Computed values

Q: What does r2SCAN+rVV10 give for monoclinic AlGaNi$_{2}$S$_{5}$ in Cm, #8?
A: The cell volume per atom is 16.7 Å3/atom.

Task: estimate the r²SCAN result for orthorhombic Al$_{2}$O$_{5}$Si in Pbam, #55.
Answer: cell volume per atom 9.3 Å3/atom
When Al2O5Si (P-1) is measured, the volume is 9.19 Å³/atom (diffraction).

Task: estimate the r2SCAN+rVV10 result for monoclinic Pt$_{2}$Se in P2$_{1}$/m, #11.
Answer: cell volume per atom 18.3 Å3/atom

Q: What does r²SCAN give for B28C3 in P1?
A: The cell volume per atom is 7.2 Å3/atom.

Q: What does r2SCAN+rVV10 give for monoclinic GeO$_{7}$Ta$_{2}$ in Cm, #8?
A: The cell volume per atom is 12.9 Å3/atom.

Task: estimate the r2SCAN+U result for tetragonal Au$_{5}$O$_{4}$V in I$\bar{4}$m2, #119.
Answer: cell volume per atom 15.4 Å3/atom

Task: estimate the r2SCAN+rVV10 result for orthorhombic Bi$_{2}$NbO$_{5}$ in Immm, #71.
Answer: cell volume per atom 13.9 Å3/atom

Q: What does r2SCAN+rVV10 give for triclinic C$_{2}$O$_{6}$Ta in P1, #1?
A: The cell volume per atom is 14.3 Å3/atom.

Q: What does r²SCAN give for rhombohedral AlMn$_{2}$Ti$_{4}$ in R$\bar{3}$m, #166?
A: The cell volume per atom is 16.1 Å3/atom.

Task: estimate the r2SCAN+U result for monoclinic Fe$_{8}$NiO$_{16}$Zn$_{3}$ in C2, #5.
Answer: cell volume per atom 10.8 Å3/atom

Task: estimate the r²SCAN result for monoclinic Hf$_{3}$InN$_{5}$ in P2$_{1}$/m, #11.
Answer: cell volume per atom 13.0 Å3/atom

Task: estimate the r²SCAN result for orthorhombic Ba$_{3}$La$_{2}$Sb$_{4}$ in C222$_{1}$, #20.
Answer: cell volume per atom 38.3 Å3/atom

Task: estimate the r2SCAN+rVV10 result for Cd2BiBr in Pna21.
Answer: cell volume per atom 34.9 Å3/atom

Q: What does HSE06 give for cubic Ni$_{3}$O$_{4}$Zn in Pm$\bar{3}$m, #221?
A: The cell volume per atom is 9.3 Å3/atom.

Q: What does r2SCAN+U give for tetragonal AlBMnO$_{5}$ in P4/nmm, #129?
A: The cell volume per atom is 10.3 Å3/atom.

Task: estimate the r²SCAN result for orthorhombic Ge$_{2}$K$_{2}$LiRbSi$_{2}$ in Pmmn, #59.
Answer: cell volume per atom 30.3 Å3/atom

Task: estimate the r2SCAN+rVV10 result for monoclinic HfLaO$_{6}$Sb in C2, #5.
Answer: cell volume per atom 13.9 Å3/atom

Q: What does r2SCAN+rVV10 give for orthorhombic ClO$_{4}$PSn$_{2}$ in Cmcm, #63?
A: The cell volume per atom is 17.4 Å3/atom.
In the lab, ClO4PSn2 (Ama2) shows a volume of 17.37 Å³/atom (diffraction).

Q: What does r²SCAN give for triclinic CCs$_{5}$I$_{4}$ in P$\bar{1}$, #2?
A: The cell volume per atom is 48.1 Å3/atom.

Q: What does r²SCAN give for rhombohedral CPd$_{2}$ in R$\bar{3}$m, #166?
A: The cell volume per atom is 11.9 Å3/atom.

Q: What does r2SCAN+rVV10 give for triclinic Ag$_{2}$BiGeO$_{5}$ in P$\bar{1}$, #2?
A: The cell volume per atom is 14.6 Å3/atom.

Task: estimate the r2SCAN+U result for monoclinic CuNiO$_{3}$Zn in P2$_{1}$/c, #14.
Answer: cell volume per atom 10.1 Å3/atom

Q: What does r2SCAN+rVV10 give for monoclinic In$_{2}$O$_{5}$Sn$_{2}$ in P2$_{1}$/c, #14?
A: The cell volume per atom is 15.3 Å3/atom.

Task: estimate the r²SCAN result for orthorhombic Ca$_{2}$O$_{5}$Tl$_{2}$ in Cmcm, #63.
Answer: cell volume per atom 14.0 Å3/atom

Q: What does r2SCAN+rVV10 give for HfTiSe3 in P-31m?
A: The cell volume per atom is 21.8 Å3/atom.

Q: What does r2SCAN+U give for monoclinic O$_{6}$Ru$_{2}$V in Pc, #7?
A: The cell volume per atom is 10.2 Å3/atom.

Task: estimate the r²SCAN result for orthorhombic Ir$_{3}$O$_{8}$W in Immm, #71.
Answer: cell volume per atom 10.9 Å3/atom

Q: What does r²SCAN give for rhombohedral Nb$_{4}$Si in R$\bar{3}$c, #167 (spin-unpolarized)?
A: The cell volume per atom is 16.9 Å3/atom.

Q: What does r²SCAN give for monoclinic Hf$_{2}$NbO$_{6}$ in P2$_{1}$/c, #14 (spin-unpolarized)?
A: The cell volume per atom is 11.3 Å3/atom.

Q: What does HSE06 give for monoclinic Fe$_{9}$Mn$_{3}$O$_{16}$ in P2, #3?
A: The cell volume per atom is 10.8 Å3/atom.

Task: estimate the r²SCAN result for BaCaPd2O5 in P21.
Answer: cell volume per atom 14.3 Å3/atom

Q: What does r2SCAN+D4 give for monoclinic I$_{6}$Nb$_{2}$O$_{5}$W in C2, #5?
A: The cell volume per atom is 27.1 Å3/atom.